Computed values

| Formula | Space group | System | observed | Theory | Remark | Volume [A^3/atom] |
|---|---|---|---|---|---|---|
| monoclinic Cs2RbGaF6 (cesium rubidium gallium fluoride) | C2/m | - | - | PBEsol | - | 19.0 |
| scheelite-type WBaO4 | I41/a | - | - | HSE06 | - | 17.0 |
| stishovite (SiO2) | P42/mnm | - | volume 7.77 Å³/atom (diffraction) | rSCAN | - | 7.8 |
| tetragonal Fe-Rh-Al-Ga compound FeRh3AlGa | I4/mmm | - | - | PET-OMat-S (machine-learned potential) | - | 13.7 |
| ScZr4Mg | Cmmm | - | - | PET-MAD-S 1.6 (machine-learned potential) | - | 23.5 |
| monoclinic PbCdAsSb | Cc | - | - | r2SCAN | - | 33.2 |
| HfAu5Al4 | P4/mmm | - | - | HISS | - | 16.7 |
| tetragonal SrMgHgN2 (strontium magnesium mercury nitride) | I4mm | - | - | LDA | - | 16.5 |
| PSI | P3m1 | - | - | PET-OMat-S+D3(BJ) (machine-learned potential) | - | 24.1 |
| cubic AgCuSb (silver copper antimonide) | F-43m | (001) plane strained biaxially by -1.5% | - | LAK | - | 20.9 |
| rhombohedral Mn3Hg2S2Te3 | R3m | - | - | PET-OMat-S (machine-learned potential) | not the ground state | 29.6 |
| orthorhombic Y2NiZnSi2 (yttrium nickel zinc silicide) | Pmm2 | - | - | HSEsol | - | 18.5 |
| orthorhombic Ti-V compound Ti3V | Cmcm | - | - | PBEsol | - | 15.7 |
| cubic Sc-Pt-Pd-In compound ScPtPdIn | F-43m | (111) plane strained biaxially by -2.4% | - | PBEsol | - | 16.6 |
| rocksalt MgSe | Fm-3m | uniaxial strain ε = +2.4% along [001] | - | PET-OMat-S (machine-learned potential) | - | 21.2 |
| tetragonal Hf-Zr-Cu-Zn compound HfZrCuZn | P4mm | - | - | PBEsol | - | 17.1 |